DFT results

[PBE+U] Co5Al3O9F (Pm): lattice constant a = 7.930 Å, lattice constant b = 3.039 Å, lattice constant c = 9.586 Å, β of the conventional cell = 112.0 °
[r2SCAN] Sn5Si7 (Cm), biaxial ε∥ = -1%, (001) plane: lattice constant a = 18.05 Å, lattice constant b = 4.117 Å, lattice constant c = 8.415 Å, density = 4.308 g/cm³, mean distance to the nearest neighbour = 2.473 Å, shortest distance from Si to its first shell of neighbours = 2.352 Å
[PBEsol] ScInN2 (R-3m): lattice constant a = 3.248 Å, lattice constant c = 15.55 Å, density = 6.582 g/cm³, mean distance to the nearest neighbour = 2.261 Å, shortest distance from N to its first shell of neighbours = 2.241 Å, longest distance from N to its first shell of neighbours = 2.319 Å
[PBEsol] GeSiCSn (P3m1), uniaxially strained by +3.6% along [0001]: lattice constant a = 3.688 Å, lattice constant c = 6.396 Å, density = 5.102 g/cm³, mean distance to the nearest neighbour = 2.117 Å, shortest distance from Sn to its first shell of neighbours = 2.261 Å, longest distance from Sn to its first shell of neighbours = 2.261 Å
[LDA] Mn2PtNi (Pmmm), biaxial ε∥ = +1.5%, (001) plane (remark: doubtful): lattice constant a = 2.587 Å, lattice constant b = 3.651 Å, lattice constant c = 4.934 Å, density = 12.96 g/cm³, mean distance to the nearest neighbour = 2.263 Å, shortest distance from Pt to its first shell of neighbours = 2.467 Å
[PBE] Hf3ZrN4 (I4/mmm), biaxial ε∥ = -1.2%, (110) plane: lattice constant a = 4.549 Å, lattice constant c = 8.997 Å, density = 12.18 g/cm³, mean distance to the nearest neighbour = 2.241 Å, shortest distance from N to its first shell of neighbours = 2.219 Å, longest distance from N to its first shell of neighbours = 2.280 Å
[r2SCAN] Hf3W3C5 (Cm), biaxial ε∥ = +0.5%, (001) plane: lattice constant a = 5.503 Å, lattice constant b = 9.514 Å, lattice constant c = 5.482 Å, density = 14.10 g/cm³, mean distance to the nearest neighbour = 2.126 Å, shortest distance from W to its first shell of neighbours = 2.065 Å
[PBEsol] Hf5NbN6 (C2/m), uniaxially strained by -1% along [100]: lattice constant a = 9.898 Å, lattice constant b = 4.480 Å, lattice constant c = 6.358 Å, density = 13.28 g/cm³, mean distance to the nearest neighbour = 2.211 Å, shortest distance from N to its first shell of neighbours = 2.191 Å
[PBE] Zr2CN (P4mm): lattice constant a = 3.290 Å, lattice constant c = 13.96 Å, density = 6.875 g/cm³, mean distance to the nearest neighbour = 2.306 Å
[PBEsol] SbTaO4 (Pmn21): lattice constant a = 3.164 Å, lattice constant b = 11.20 Å, lattice constant c = 4.632 Å, density = 7.417 g/cm³, mean distance to the nearest neighbour = 1.991 Å [expt.: SbTaO4 (stibiotantalite, Pna21): density 7.53 g/cm³ (calculated from X-ray cell)]
[PBEsol] TiSi2O6 (C2), biaxial ε∥ = -1%, (100) plane: lattice constant a = 9.428 Å, lattice constant b = 4.915 Å, lattice constant c = 5.630 Å, density = 2.547 g/cm³, mean distance to the nearest neighbour = 1.646 Å, shortest distance from O to its first shell of neighbours = 1.625 Å
[r2SCAN] Ti6GaSb (P-6m2), under 5 GPa: lattice constant a = 5.712 Å, lattice constant c = 4.634 Å, density = 6.070 g/cm³, mean distance to the nearest neighbour = 2.836 Å, shortest distance from Sb to its first shell of neighbours = 2.848 Å, longest distance from Sb to its first shell of neighbours = 2.856 Å
[PBE] Y2Co3P4 (Ibam): lattice constant a = 9.315 Å, lattice constant b = 10.88 Å, lattice constant c = 5.372 Å
[PBEsol] Li2SnWO6 (P4/m), under 2.5 GPa: lattice constant a = 5.341 Å, lattice constant c = 3.875 Å, density = 6.194 g/cm³, mean distance to the nearest neighbour = 1.993 Å, shortest distance from W to its first shell of neighbours = 1.889 Å, longest distance from W to its first shell of neighbours = 1.938 Å
[PBEsol] MgZn2O3 (Imm2), biaxial ε∥ = +0.8%, (001) plane: lattice constant a = 3.262 Å, lattice constant b = 9.746 Å, lattice constant c = 4.471 Å, density = 4.745 g/cm³, mean distance to the nearest neighbour = 1.970 Å, shortest distance from Mg to its first shell of neighbours = 1.964 Å
[PBEsol] CrFe4B2Si (I4/mcm): lattice constant a = 5.517 Å, lattice constant c = 10.04 Å, density = 7.066 g/cm³, mean distance to the nearest neighbour = 2.093 Å, shortest distance from Fe to its first shell of neighbours = 2.106 Å, longest distance from Fe to its first shell of neighbours = 2.143 Å
[PBE] Ag2CuSn (Pm), uniaxially strained by +0.8% along [010]: lattice constant a = 5.982 Å, lattice constant b = 4.720 Å, lattice constant c = 10.17 Å, density = 9.208 g/cm³, mean distance to the nearest neighbour = 2.833 Å, shortest distance from Ag to its first shell of neighbours = 2.785 Å
[PBEsol] CdMg3S2Se2 (Cmm2): lattice constant a = 8.244 Å, lattice constant b = 8.255 Å, lattice constant c = 5.826 Å, density = 3.412 g/cm³, mean distance to the nearest neighbour = 2.495 Å, shortest distance from Se to its first shell of neighbours = 2.555 Å
[LDA] TiTa5Al2C4 (P3m1), uniaxially strained by -0.8% along [11-20]: lattice constant a = 3.070 Å, lattice constant c = 18.84 Å, density = 11.45 g/cm³, mean distance to the nearest neighbour = 2.256 Å, shortest distance from Ti to its first shell of neighbours = 2.073 Å, longest distance from Ti to its first shell of neighbours = 2.080 Å
[PBE] Co8Ge5Si3 (R3): lattice constant a = 6.442 Å, lattice constant c = 15.88 Å, density = 8.018 g/cm³, mean distance to the nearest neighbour = 2.347 Å, shortest distance from Ge to its first shell of neighbours = 2.335 Å, longest distance from Ge to its first shell of neighbours = 2.851 Å
[PBE] InSe, sheet: lattice constant a = 4.078 Å, mean distance to the nearest neighbour = 2.679 Å, height between the outermost atoms = 5.378 Å
[PBEsol] ScCu2InO4 (P-3m1), biaxial ε∥ = +1%, (0001) plane: lattice constant a = 3.285 Å, lattice constant c = 11.34 Å, density = 5.495 g/cm³, mean distance to the nearest neighbour = 1.896 Å, shortest distance from Sc to its first shell of neighbours = 2.132 Å, longest distance from Sc to its first shell of neighbours = 2.132 Å
[PBE+D3(BJ)] ScTaCl8 (P2): lattice constant a = 6.120 Å, lattice constant c = 6.223 Å, density = 3.203 g/cm³, mean distance to the nearest neighbour = 2.342 Å, β of the conventional cell = 107.5 °, shortest distance from Ta to its first shell of neighbours = 2.258 Å
[rev-vdW-DF2] FeSe (Cmme), +0.5% biaxial strain in the (001) plane: lattice constant a = 5.112 Å, lattice constant b = 5.205 Å, lattice constant c = 5.542 Å, density = 6.072 g/cm³, mean distance to the nearest neighbour = 2.331 Å, shortest distance from Fe to its first shell of neighbours = 2.331 Å [expt.: FeSe (Cmme): a = 5.309, b = 5.331, c = 5.487 Å (50 K, neutron powder diffraction, on the paper's own axes); unstrained FeSe (P4/nmm): density 6.7 g/cm³ (300 K)]